Compound; Symmetry; System; Functional; Remark; Calculated VBM–CBM gap [eV]; observed
VMnCo4Ga2; R-3m; (0001)-plane biaxial strain: +1.5%; r2SCAN; -; 0.00; -
In2O3; C2/m; (001)-plane biaxial strain: +3%; GW (G0W0@r²SCAN); -; 1.72; unstrained In2O3 (Ia-3): band gap = 2.93 eV (single crystal, photoelectron spectroscopy)
Li6PO5I; F-43m; under biaxial strain of +3% in the (001) plane, other dimensions fixed; HSE06; -; 6.53; -
Mo2SSe2Te; P3m1; +3% biaxial strain in the (0001) plane, other dimensions held; HSE03; -; 0.26; -
Pt3Ni3GeSi2; I-4m2; at 6 GPa; r2SCAN; -; 0.00; -
AgIn3N2Se2; P-4m2; -; r2SCAN; -; 0.00; -
SnGeO3; R-3; +1% axial strain in the [11-20] direction; HSE06; -; 2.77; -
MgMn4Se2Te3; I-4m2; opposite spins on successive (100) layers; HSE06; -; 2.55; -
Mo3WTi2C6; P-3m1; -; sX-LDA; -; 0.00; -
In7Te10; R32; under biaxial strain of +1.5% in the (0001) plane, other dimensions fixed; PBEsol; -; 0.84; -
HgZnSeTe; P3m1; -; HSE06; -; 0.20; -
cubic K2SnCl6; Fm-3m; -; PBE0; -; 4.51; -
Nb2Mn3Co; R-3m; -; r2SCAN; -; 0.00; -
CaWO4; P2/c; -; r²SCAN0; -; 6.02; -
Mg2CdSnSe4; Fmmm; -; HSE06; -; 0.00; -
MoS2; Pa-3; at 2 GPa; HSEsol; -; 0.00; -
Mn3As2O8; P-1; -; r²SCAN+rVV10; not the ground state; 1.08; -
La3Mg4Lu; P4/mmm; (001)-plane biaxial strain: +0.75%; PBEsol; -; 0.00; -
GaAlAs2; Cm; -; PBE0@PBE; -; 2.35; -
TiVCu; Cmmm; in the HfTiCu lattice; PBEsol; -; 0.00; -
SnMoS4; -; freestanding sheet, in-plane ε_xx = ε_yy = +3.2%; HSE06; -; 0.42; -
ordered FeSn1.25Si0.75; C2; -; PBEsol; -; 0.00; -
Cd3ZnSSe3; P3m1; +1.5% uniaxial strain along [1-100], other dimensions held; PBE0-1/3; -; 2.75; -
FeZnPb2O6; R3; in the FeZnSn2O6 lattice; HSE06; -; 0.00; -